DFT results

Calculations on tetragonal CsKHgO$_{2}$ (#107) with B3LYP yield a calculated band gap E$_{g}$ of 3.77 eV.
With hybrid DFT (HSE06), we obtain for GaAl6P2As5 (R3m) a calculated band gap E$_{g}$ of 1.95 eV.
With DFT (LDA), we obtain for HfSnO4 (Cmmm) a calculated band gap E$_{g}$ of 2.47 eV.
Calculations on montroydite (mercuric oxide) ((001) biaxial strain, ε = -1%) with PBEsol+D3(BJ) (remark: doubtful: it relaxed to a cell whose proportions differ from the given one's by over 8%) yield a calculated band gap E$_{g}$ of 0.10 eV. Experimentally, unstrained HgO (Pnma) has a band gap of 1.9 eV (powder).
Calculations on monoclinic Ta$_{5}$Ru (#12) with BEEF-vdW yield a calculated band gap E$_{g}$ of 0.00 eV.
Calculations on GeZr3C3Sn (Amm2) (on the lattice of GeTa3C3Sn) with HISS yield a calculated band gap E$_{g}$ of 0.00 eV.
With SCAN+rVV10, we obtain for tetragonal B$_{7}$N$_{4}$As$_{3}$ (#119) (cell parameters taken from B$_{7}$N$_{4}$P$_{3}$) a calculated band gap E$_{g}$ of 0.00 eV.
Calculations on B3 magnesium selenide ((111) biaxial strain, ε = +1.2%) with hybrid DFT (HSE06) yield a calculated band gap E$_{g}$ of 3.47 eV. In experiments on unstrained MgSe (zinc blende, F-43m), the band gap is 4.05 eV (300 K).
With M06-2X, we obtain for orthorhombic ordered AlP$_{0.5}$As$_{0.25}$Sb$_{0.25}$ (#38) ((001) biaxial strain, ε = +1.5%) a calculated band gap E$_{g}$ of 3.46 eV.
With DFT (PBEsol), we obtain for wurtzite gallium nitride (#186) a calculated band gap E$_{g}$ of 1.89 eV. In experiments on it, the band gap is 3.39 eV (2H, 300 K).
Calculations on C1 Ga2 Re2 Y1 (P4/mmm) (on the lattice of YMn2Ga2C) with WC yield a calculated band gap E$_{g}$ of 0.00 eV.
Calculations on tetragonal LiYSe$_{2}$ (#141) with DFT (PBEsol) yield a calculated band gap E$_{g}$ of 1.40 eV.
Calculations on orthorhombic Ba$_{2}$CuNiGe$_{6}$ (#38) (pressurized to 8 GPa) with HISS+SOC yield a calculated band gap E$_{g}$ of 0.00 eV.
With TM, we obtain for tetragonal RbLiMgS$_{2}$ (#119) a calculated band gap E$_{g}$ of 3.47 eV.
Calculations on RbMg4SbBi2 (P4/mmm) with hybrid DFT (HSE06) yield a calculated band gap E$_{g}$ of 1.28 eV.
Calculations on Ga3BP4 (R3m) (at 20 GPa) with SCAN0 yield a calculated band gap E$_{g}$ of 2.03 eV.
Calculations on cubic Be$_{3}$ZnTe$_{4}$ (#215) with GLLB-SC yield a calculated band gap E$_{g}$ of 2.69 eV.
With SOGGA, we obtain for orthorhombic Y$_{3}$Au$_{2}$ (#65) a calculated band gap E$_{g}$ of 0.00 eV.
With DFT (r2SCAN), we obtain for cubic AgSn$_{2}$ (#225) ((111) biaxial strain, ε = -0.8%) a calculated band gap E$_{g}$ of 0.00 eV.
Calculations on W3MoC4 (Pmm2) with DFT (r2SCAN) yield a calculated band gap E$_{g}$ of 0.00 eV.
With revPBE0, we obtain for rhombohedral Cu$_{3}$TaS$_{3}$Se (#160) (cell parameters taken from Cu$_{3}$VS$_{3}$Se) a calculated band gap E$_{g}$ of 3.44 eV.
With optB88-vdW, we obtain for rhombohedral ordered InP$_{0.75}$As$_{0.25}$ (#160) (remark: doubtful: the gap is so narrow that the bands may be crossed or inverted) a calculated band gap E$_{g}$ of 0.10 eV.
Calculations on Sn5C4Si3 (P3m1) with r²SCAN+rVV10 yield a calculated band gap E$_{g}$ of 0.00 eV.
Calculations on monoclinic CaSnN2O8 (C2/m, monoclinic) with DD-RSH-CAM yield a calculated band gap E$_{g}$ of 6.97 eV.
Calculations on trigonal RaMgPH (#156) with DD-r²SCANH yield a calculated band gap E$_{g}$ of 3.12 eV.
Calculations on tetragonal InGaAlBP$_{4}$ (#82) with PBE0 yield a calculated band gap E$_{g}$ of 2.44 eV.
With MN12-SX, we obtain for AlB2-type hafnium diboride (uniaxial strain ∥ [11-20]: +3%, transverse dimensions constant) a calculated band gap E$_{g}$ of 0.00 eV. Experiment gives unstrained HfB2 (P6/mmm) a band gap of 0 eV (a metal, no gap).
Calculations on monoclinic SbInSe$_{2}$ (#8) with DFT (LDA) yield a calculated band gap E$_{g}$ of 0.47 eV.
With hybrid DFT (HSE06), we obtain for monoclinic ordered Cs$_{1.25}$K$_{0.75}$S$_{0.5}$Se$_{0.5}$ (#8) (uniaxially strained by -2.4% along [100]) a calculated band gap E$_{g}$ of 2.79 eV.
Calculations on orthorhombic InGa$_{3}$AsBi$_{3}$ (#38) with DFT (r2SCAN) yield a calculated band gap E$_{g}$ of 0.00 eV.
With PBEsol+D3(BJ), we obtain for trigonal Be$_{6}$S$_{5}$O (#157) ((0001) biaxial strain, ε = -0.8%) a calculated band gap E$_{g}$ of 3.12 eV.
Calculations on triclinic WHfTiO$_{6}$ (#1) with DFT (PBEsol) (remark: doubtful: the gap is so narrow that the bands may be crossed or inverted) yield a calculated band gap E$_{g}$ of 0.04 eV.